Simulation summary

Q: What does HSE06+D3(BJ) give for α-TiNBr (Pmmn)?
A: The volume is 17.4 Å³/atom.
As measured, it has a volume of 18.26 Å³/atom (diffraction).

Task: estimate the DFT (r2SCAN) result for Al1 B2 Ga1 N4 (Pm) (+3% isotropic strain within the (010) plane).
Answer: volume 8.6 Å³/atom

Task: estimate the hybrid DFT (HSE06) result for Pd1 Pt1 Y1 Zr1 (F-43m).
Answer: volume 19.8 Å³/atom

Task: estimate the PBEsol+D3(BJ) result for ordered Ga0.5Al0.5P (P-4m2) (at 3 GPa).
Answer: volume 19.5 Å³/atom